Simulation summary

With r²SCAN, we obtain for the Fe-Co-Mn-Ni compound Fe₆Co₄MnNi in C2/m a volume per atom of 11.6 Å3/atom.

Calculations on AlB2N3 in Cmc21 (at 12 GPa) with optB88-vdW yield a volume per atom of 7.1 Å3/atom.

As measured, AlNi (Pm-3m) has a volume of 11.96 Å³/atom (diffraction). Calculations on B2 AlNi with PBEsol yield a volume per atom of 11.7 Å3/atom.

Calculations on NiGeSb in R-3m (on the lattice of NiSnSb) with HISS+SOC yield a DOS near E_F (about ±0.2 eV) of 0.457 states/eV per atom.

With CHGNet 0.3.0 (machine-learned potential), we obtain for BaSrFeTaO6 in F-43m (remark: not the ground state) a volume per atom of 13.4 Å3/atom.

Calculations on YTlSnI6 in P312 with LDA yield an enthalpy of formation of -1.25 eV per atom.

Calculations on Au5Ag in P-62m with r²SCAN yield an a of 5.001 angstrom, a lattice parameter c of 4.852 angstrom, a D_calc of 17.26 g/cm^3 and an average nearest-neighbor distance ⟨d_NN⟩ of 2.887 angstrom.

Calculations on GeSb₂Se₂Te₂ in R-3m (biaxial ε_∥ = +1%, (10-10) plane) with r²SCAN yield a (10-10) out-of-plane strain of -0.793 %.